Simulation summary

| compound | space group | case | functional | atomic volume [Å3/atom] | observed |
|---|---|---|---|---|---|
| Mg2NiP2 | I4/mmm, No. 139 | - | r2SCAN+rVV10 | 15.8 | - |
| Sn2SiO6 | P21, No. 4 | - | r2SCAN+rVV10 | 11.7 | - |
| Cr4SeS5 | C2, No. 5 | - | r2SCAN+rVV10 | 17.3 | - |
| GeTe | R-3m | no spin | r2SCAN+rVV10 | 28.5 | GeTe (Fm-3m): volume = 27.27 Å³/atom (diffraction) |
| TaO2(NO3) | Cmce, No. 64 | - | r2SCAN+rVV10 | 12.6 | - |
| Sc5Si6 | Cmmm, No. 65 | - | r²SCAN | 17.8 | - |
| Be2AlPN4 | Pc, No. 7 | - | r2SCAN+rVV10 | 8.4 | - |
| Ag3GaI4 | Pmna, No. 53 | - | r2SCAN+rVV10 | 34.0 | - |